Computed values

Calculations on tetragonal Cu2ZnTiS4 [I-4, No. 82] with r2SCAN meta-GGA yield a volume of 19 Å^3/atom.
Calculations on monoclinic RbScHfO4 [P21/m, No. 11] with HSE06 hybrid DFT yield a volume of 17 Å^3/atom.
With r²SCAN+rVV10, we obtain for rhombohedral HgPdCl6 [R-3, No. 148] a volume of 23 Å^3/atom.
With r²SCAN+U, we obtain for hexagonal indium manganite [P63/mmc, No. 194] a volume of 12 Å^3/atom.
With r2SCAN meta-GGA, we obtain for orthorhombic La6OsGa2 [Immm, No. 71] a volume of 30 Å^3/atom.
Calculations on orthorhombic CsAu3O4 [Cmmm, No. 65] (without spin polarization) with r2SCAN meta-GGA yield a volume of 23 Å^3/atom.
With r2SCAN meta-GGA, we obtain for Ba2AuBi [Fm-3m] a volume of 36 Å^3/atom.
Calculations on tetragonal Tl2ZnSnSe4 [I-42m, No. 121] with HSEsol yield a volume of 26 Å^3/atom.
Calculations on cubic ZrRh2Zn [Fm-3m, No. 225] with r2SCAN meta-GGA yield a volume of 15 Å^3/atom.
With r²SCAN+rVV10, we obtain for hexagonal Rb3Na3MgS4 [P63mc, No. 186] a volume of 27 Å^3/atom.
Calculations on triclinic HBr2 [P-1, No. 2] with HSE06+D3 yield a volume of 26 Å^3/atom.
Measurements on Na2Hf(OH)6 (R-3) find a volume of 9.84 Å³/atom (diffraction). With r²SCAN+rVV10, we obtain for rhombohedral Na2Hf(OH)6 [R-3, No. 148] a volume of 9 Å^3/atom.
With r2SCAN meta-GGA, we obtain for rhombohedral Rb2Co2O5 [R32, No. 155] a volume of 20 Å^3/atom.
With r²SCAN+rVV10, we obtain for orthorhombic AgHgSbSeS2 [Cmc21, No. 36] a volume of 25 Å^3/atom.
Calculations on TlIO3 [R3m] with r²SCANh yield a volume of 19 Å^3/atom.
Calculations on tetragonal Li2LuBO4 [I-42m, No. 121] with r2SCAN meta-GGA yield a volume of 9 Å^3/atom.